First-principles data

Calculations on Cu<sub>2</sub>TaTi (Pmmm) (at the lattice parameters of TiTaAl<sub>2</sub>) with r²SCAN yield a computed bandgap energy of 0.00 eV. With PBE, we obtain for B1 calcia a directional harmonic mean hole mass ⟨1/m<sub>h</sub>*⟩⁻¹ of 0.866 m_0. With PBEsol, we obtain for zinc-blende gallium(III) arsenide (F-43m) (pressure: 2 GPa) a unit-cell edge length a of 5.611 angstrom, a ρ of 5.440 g/cm^3, a mean distance to the closest neighbouring atom of 2.429 angstrom, a shortest As–X distance (X in the first shell) of 2.429 angstrom, a longest As–neighbour distance in the first coordination sphere of 2.429 angstrom and a volumetric change of -2.640 %. In the lab, GaAs (cubic zinc blende, F-43m) at ambient pressure shows a = 5.653 Å (XRD peak at bulk reference position). In the lab, GaAs (zincblende, F-43m) at ambient pressure shows a density of 5.32 g/cm³ (300 K). With PBE, we obtain for rock-salt NaCl (Fm-3m) a CBM effective mass of 0.40 m_0. With PBEsol, we obtain for zinc-blende cadmium telluride a CBM effective mass of 0.06 m_0. In experiments on it, the electron mass is 0.11 m_e (zincblende, 300 K). With LDA, we obtain for magnesium orthosilicate (Mg<sub>2</sub>SiO<sub>4</sub>) (Fd-3m) ((001) biaxial strain, ε<sub>∥</sub> = +1.6%, ε<sub>⊥</sub> = 0) a computed bandgap energy of 4.64 eV. As measured, unstrained Mg2SiO4 (forsterite, olivine, Pnma) has a band gap of 8.8 eV (approximate). Calculations on AlSc<sub>2</sub>C<sub>2</sub> (I4/mmm) with PBEsol yield a B<sub>0</sub> of 137 GPa. Calculations on zinc-blende indium(III) phosphide (F-43m) (under biaxial strain of +1.5% in the (001) plane) with PBEsol yield a directional harmonic mean hole mass ⟨1/m<sub>h</sub>*⟩⁻¹ of 0.087 m_0, a strain energy E<sub>s</sub> of 3.026 meV per atom and a mean in-plane stress (negative in compression) of 1.269 GPa. When unstrained InP (F-43m) is measured, the hole mass is 0.4 m_e (298 K). Calculations on cubic mercuric telluride (F-43m) (pressure: 8 GPa) with HSE06 yield a computed bandgap energy of 0.46 eV. Experimentally, HgTe (F-43m) at ambient pressure has a band gap of 0 eV (a semimetal, at an unstated temperature). With PBEsol, we obtain for B2 AgSc (Pm-3m) a B<sub>0</sub> of 93 GPa. Calculations on B1 silver(I) chloride (pressure: 4 GPa) with PBEsol yield a stiffness matrix element C44 of 1.79 GPa and a ν<sub>VRH</sub> of 0.452. Experimentally, AgCl (NaCl type, Fm-3m) at ambient pressure has a C44 of 6.24 GPa (single crystal, 300 K, adiabatic). Experimentally, AgCl (cerargyrite, Fm-3m) at ambient pressure has a Poisson's ratio of 0.41. With PBEsol, we obtain for ε-tantalum mononitride (P-62m) (pressure: 3 GPa) a phonon-limited in-plane resistivity ρ<sub>ab</sub> at 300 K of 10.26 uOhm cm, a ρ<sub>ph</sub>(300 K) along c of 10.53 uOhm cm, an EPC constant λ of 0.111 and an electron mean free path at 300 K of 34.56 nm. When TaN (ε, P-62m) at ambient pressure is measured, the resistivity is 128 μΩ cm. With PBEsol, we obtain for BAlP<sub>2</sub> (P-4m2) a B<sub>0</sub> of 116 GPa. Calculations on AlBNAs (R3m) (under biaxial strain of +1.6% in the (10-10) plane) with r²SCAN yield a unit-cell edge length a of 3.249 angstrom, a c of 16.51 angstrom, a ρ of 4.137 g/cm^3, a mean distance to the closest neighbouring atom of 1.804 angstrom, a shortest As–X distance (X in the first shell) of 2.049 angstrom and a longest As–neighbour distance in the first coordination sphere of 2.065 angstrom. Calculations on α-magnesium antimonide (pressure: 4 GPa) with PBEsol yield a unit-cell edge length a of 4.449 angstrom, a c of 6.986 angstrom, a ρ of 4.389 g/cm^3, a mean distance to the closest neighbouring atom of 2.814 angstrom, a shortest Mg–X distance (X in the first shell) of 2.770 angstrom and a longest Mg–neighbour distance in the first coordination sphere of 3.158 angstrom. Experimentally, Mg3Sb2 (P-3m1) at ambient pressure has a = 4.55, c = 7.22 Å (powder X-ray diffraction) and a density of 4.088 g/cm³ (298 K). Calculations on Sc2GaAlN4 (R3m) with PBE yield a directional harmonic mean hole mass ⟨1/m<sub>h</sub>*⟩⁻¹ of 0.640 m_0. With PBEsol, we obtain for VGeSi (I4mm) a N(E) within ~0.2 eV of E<sub>F</sub> of 0.414 states/eV per atom, a mean carrier speed at the Fermi energy of 4.915 10⁵ m/s, a Hill-averaged shear modulus G<sub>H</sub> of 127.3 GPa, an E<sub>Hill</sub> of 303.6 GPa, a stiffness matrix element C11 of 250.5 GPa and a stiffness matrix element C12 of 146.1 GPa. With PET-OMAD-S (machine-learned potential), we obtain for wurtzite zinc telluride (P6<sub>3</sub>mc) (remark: without LO-TO splitting) a highest Γ-point phonon frequency of 185 cm⁻¹. Measurements on ZnTe (zinc blende, F-43m) find a highest zone-centre phonon of 177 cm⁻¹ (single crystal, 300 K, off-resonance Raman). With PBE, we obtain for w-boron nitride (P6<sub>3</sub>mc) (under biaxial strain of -3.6% in the (10-10) plane) a computed E<sub>g</sub> (direct) of 7.572 eV. In experiments on BN (hexagonal (h-BN), P63/mmc), the smallest direct gap is 6.45 eV (film, doped, 300 K, photocurrent excitation spectroscopy). Calculations on aurous sulfide (Au<sub>2</sub>S) (Pn-3m) ((001) biaxial strain, ε<sub>∥</sub> = +2%, ε<sub>⊥</sub> = 0) with PW91 yield a strain energy E<sub>s</sub> of 7.950 meV per atom and a mean in-plane stress (negative in compression) of 2.490 GPa. With PBE+D3(BJ), we obtain for AlB<sub>2</sub>N<sub>3</sub> (I-4m2) (under biaxial strain of -1.6% in the (001) plane) (remark: doubtful) a directional harmonic mean hole mass ⟨1/m<sub>h</sub>*⟩⁻¹ of 0.791 m_0. Calculations on half-Heusler lithium zinc arsenide (F-43m) with PBEsol yield a formation energy of -0.49 eV/atom. Calculations on antifluorite potassium telluride (under biaxial strain of -2% in the (001) plane) with LDA yield a CBM effective mass of 0.28 m_0. Calculations on zinc-blende cadmium selenide (F-43m) (pressure: 3 GPa) with HSE06 yield a computed bandgap energy of 1.36 eV. Experimentally, CdSe (zincblende, F-43m) at ambient pressure has a band gap of 1.7 eV (300 K).